Computed values

Compound; Symmetry; Case; Functional; Remark; Result; experimental value
Zn6S3SeTe2; #25; -; LDA; -; conduction-band effective mass 0.12 m_e; -
MoTiTe4; #187; -; rev-vdW-DF2; -; density of electronic states g(E) within roughly 0.2 eV on either side of the Fermi level 0.339 states/eV per atom; -
Zn2SiGeP4; #7; +3.6% (010) biaxial strain, out-of-plane dimension fixed; HSE06@PBE; -; calculated band gap 1.61 eV; -
Ni4SiGe3; #6; -; SevenNet-0 (machine-learned potential); -; volume per atom 13.3 Å^3/atom; -
CdZnTe2; P-4m2; +1.6% uniaxial strain along [001], other dimensions held; PBEsol; -; "hole effective mass (harmonic mean over directions) 0.153 m_e; total energy per atom referenced to zero strain 1.479 meV atom⁻¹; uniaxial tensile stress (negative in compression) 0.984 GPa"; -
platinum dioxide (PtO2); #225; -; rSCAN; doubtful: it includes the strain energy of another functional's geometry; formation energy from the elements -0.08 eV per atom; PtO2 (phase not stated): formation enthalpy = -134 kJ/mol (298 K)
LaAgPbSb; #129; (110)-plane biaxial strain: +4.5%; PBE; -; "a-axis length 4.701 Å; lattice constant c 10.58 Å; crystal density 8.204 g/cm3; mean nearest-neighbor separation 3.110 Å; shortest bond length from Ag to its first coordination sphere 2.955 Å; d_max from Ag to its first coordination shell 3.624 Å"; -
HfTa2Nb2N5; #107; -; SevenNet-l3i5 (machine-learned potential); -; formation energy from the elements -1.13 eV per atom; -
HgZn3S4; Pm; -; PBEsol; doubtful; "average ε∞ 6.888; mean long-wavelength refractive index 2.625"; -
Ga2TeSe; #164; ordered, space group P-3m1, 10% unlike pairs; SevenNet-l3i5+D3(BJ) (machine-learned potential); -; energy difference ΔE with respect to the P-6m2 arrangement having 30% dissimilar-atom pairs -5.706 meV atom⁻¹; -
Li3TaO4; Pmn21; +0.5% uniaxial strain along [001]; PBEsol; -; volume per atom 11.2 Å^3/atom; unstrained Li3TaO4 (C2/c): volume = 9.43 Å³/atom (293 K, diffraction)
PbWSe4; P2/m; on the lattice of SnWSe4; LDA; -; calculated band gap 0.00 eV; -
TaRu2Al; #123; under +0.75% shear between [100] and [001]; PET-OMAD-S (machine-learned potential); -; "total energy per atom referenced to zero strain 0.298 meV atom⁻¹; shear stress 0.870 GPa"; -
GeHf3O8; Cmmm; -; rev-vdW-DF2; -; calculated direct gap Eg,dir 2.350 eV; -
γ-nickel orthosilicate; -; ferromagnetic order; WC; -; formation energy from the elements -1.53 eV per atom; Ni2SiO4 (Fd-3m): formation enthalpy = -2.058 eV/atom (powder, 298.15 K)
cadmium indium selenide (CdIn2Se4); #5; -; PBE+D3(BJ); doubtful: it includes the strain energy of another functional's geometry; total energy with respect to the I-42m-ordered phase 0.245 meV atom⁻¹; -
Ga3In2PAs4; #160; -; PET-OMat-S (machine-learned potential); -; single-crystal elastic constant C44 28.32 GPa; -
K4CdP2; #166; -; PET-OMat-S (machine-learned potential); -; volume per atom 36.8 Å^3/atom; -
Rb4NCl; #12; (001)-plane biaxial strain: -3.6%; PBEsol; -; "a-axis length 14.44 Å; b 4.357 Å; lattice constant c 8.324 Å; crystal density 2.514 g/cm3; mean nearest-neighbor separation 2.874 Å; shortest bond length from N to its first coordination sphere 2.773 Å"; -
CaF2; Fm-3m; +1% biaxial strain in the (111) plane; PET-MAD-S 1.6 (machine-learned potential); -; volume per atom 13.6 Å^3/atom; unstrained CaF2 (Fm-3m): volume = 13.59 Å³/atom (diffraction)
Zn3Au3Si2; #47; under 8 GPa pressure; MACE-MPA-0 (machine-learned potential); -; volume per atom 15.1 Å^3/atom; -
TiWNi2Si4; #10; -; PBE; -; formation energy from the elements -0.34 eV per atom; -
Au2PdIn; Pmmm; -; PBE; -; "density of electronic states g(E) within roughly 0.2 eV on either side of the Fermi level 0.460 states/eV per atom; mean carrier speed at the Fermi energy 6.478 10⁵ m/s; Voigt–Reuss–Hill shear modulus 30.55 GPa; Young's modulus (Voigt–Reuss–Hill average) 85.23 GPa; νH 0.395; longitudinal wave velocity of the polycrystalline aggregate 3.524 km s⁻¹"; -
Y2Sc4InN7; R3m; -; PBE; -; volume per atom 12.6 Å^3/atom; -
HfTaGe2; #123; -; PBEsol; -; volume per atom 18.3 Å^3/atom; -
Sr2TiRuO6; #123; (001)-plane biaxial strain: +1.5%; PBE; -; "a-axis length 5.698 Å; lattice constant c 3.858 Å; crystal density 5.570 g/cm3; mean nearest-neighbor separation 2.128 Å; shortest bond length from Ru to its first coordination sphere 1.929 Å; d_max from Ru to its first coordination shell 2.033 Å"; -
Sb4S3Te3; C2/m; -; r2SCAN+D3(BJ); -; formation energy from the elements -0.17 eV per atom; -
Pb5S4Se; #71; -; PBE; -; formation energy from the elements -0.55 eV per atom; -
strontium titanate (SrTiO3); #194; -; PBE; -; calculated band gap 1.79 eV; SrTiO3 (Pm-3m): band gap = 3.2 eV (bulk)
Ta2Nb2ZrWN6; #174; using the Ta2Nb2MoWN6 cell parameters; revPBE; -; density of electronic states g(E) within roughly 0.4 eV on either side of the Fermi level 0.126 states/eV per atom; -
CaMnSn; P4/nmm; -; PBEsol; not the ground state; formation energy from the elements -0.23 eV per atom; -
hafnium silicate (HfSiO4); #65; under 3 GPa pressure; PBEsol; doubtful; "a-axis length 6.341 Å; b 6.500 Å; mean distance between the hafnium site and the 6 closest atoms 2.053 Å"; -